Simulation summary

BGa3In2Sb6 (Pmm2) | optB88-vdW | heat of formation 0.05 eV atom⁻¹
MgHfAg4 (Cmmm), at 6 GPa | OFR2 | average volume per atom 16.7 Å³/atom
AlTa2W (P4/mmm) | LAK | density of electronic states g(E) within roughly 0.2 eV on either side of the Fermi level 0.487 states/eV per atom | ⟨vF⟩ 3.599 10⁵ m/s
Ge2TiV2W (P4mm) | r2SCAN | heat of formation -0.35 eV atom⁻¹
Fr2H3Rb (I4/mmm), -2% isotropic strain within the (100) plane | PBEsol | static dielectric constant ε0 11.3
AgAlSSnTe3 (P1) | r2SCAN (remark: doubtful) | electron effective mass m* 0.49 m0
BHf4N3 (Pm-3m) | r2SCAN | B0 259 GPa
IrTi (Pnma) | r²SCAN+rVV10 | average volume per atom 15.0 Å³/atom [observed: IrTi (P4/mmm): volume = 15.21 Å³/atom (diffraction)]